Calculated properties

Q: What does r²SCAN give for Au9CuNi2 (Cmmm)?
A: The density of states within about 0.4 eV of the Fermi level is 0.516 states/eV per atom.

Q: What does rev-vdW-DF2 give for MnPtSSe3 (Pm) (↑↑↓ spin order)?
A: The density of states within about 0.4 eV of the Fermi level is 0.455 states/eV per atom, the spin polarisation near the Fermi level is -14.02 %, the largest spin moment on one atom is 2.743 μB and the energy relative to the parallel start is -12.12 meV per Mn atom.

Task: estimate the PBEsol result for RbAlSe2O8 (P-3m1) (at 8 GPa) (remark: doubtful).
Answer: hole mass (harmonic mean over directions) 2.626 m_e

Task: estimate the mBEEF result for Au5Ti3 (P4/mmm) (remark: doubtful: it includes the strain energy of another functional's geometry).
Answer: formation energy -0.57 eV per atom

Task: estimate the SevenNet-0 (machine-learned potential) result for KNdSe2 (R-3m) (remark: not the ground state).
Answer: volume 31.7 Å³ per atom

Q: What does HSE06 give for CdMgSe2 (Amm2) ((100) biaxial strain, ε∥ = +1%, ε⊥ = 0)?
A: The onset of strong absorption (10 per μm) is 3.633 eV, the reflectance at 589 nm is 15.70 %, the refractive index at 589 nm is 2.313, the extinction coefficient at 589 nm is 0.001, the refractive index at 193 nm is 2.444 and the extinction coefficient at 193 nm is 1.517.

Task: estimate the r²SCAN result for BiO6Pb2Sc (R-3) (uniaxial strain ∥ [0001]: +1.5%).
Answer: computed band gap 1.78 eV

As measured, La (Fm-3m) has a volume of 37.03 Å³/atom (diffraction).
Task: estimate the PBEsol+D3 result for La (lanthanum metal) (I4/mmm).
Answer: volume 31.8 Å³ per atom

Q: What does HISS+SOC give for AlNb2V3 (P4/mmm)?
A: The computed band gap is 0.00 eV.

Task: estimate the r²SCAN result for TiPdNiAl (P-6m2).
Answer: lattice constant a 4.093 Å, lattice constant c 7.975 Å, density 6.889 g/cm³, mean distance to the nearest neighbour 2.511 Å, shortest distance from Ti to its first shell of neighbours 2.647 Å and longest distance from Ti to its first shell of neighbours 2.969 Å

Task: estimate the PBEsol result for PbZn3S2Se2 (Pmm2).
Answer: formation energy -0.57 eV per atom

Q: What does GW (G0W0 from r2SCAN) give for C9H11NO3 (P1)?
A: The computed band gap is 6.04 eV.

Q: What does PBEsol+DMFT give for GaS4V2 (I4_1/amd) (ε = +2% along [110], all other strain components zero)?
A: The largest lasting moment of a d shell in the paramagnet is 2.394 μB and the largest instantaneous moment of a d shell is 2.693 μB.

Task: estimate the MACE-MPA-0 (machine-learned potential) result for AlGa2PS3 (Cm).
Answer: shear modulus (Hill average) 26.11 GPa, Young's modulus (Hill average) 66.87 GPa, Poisson's ratio (Hill average) 0.280, longitudinal speed of sound in a polycrystal 5.218 km/s, transverse speed of sound in a polycrystal 2.883 km/s and elastic Debye temperature 340.4 K

Task: estimate the PET-OMat-S (machine-learned potential) result for Rb4ZnCdGeSn (Cm) (Cm order with 67% unlike pairs).
Answer: formation energy -0.15 eV per atom

Q: What does r²SCAN give for GdGe2MnRu (I-4m2) (+1% biaxial strain parallel to (001))?
A: The net magnetic moment is 0.86 μB per atom.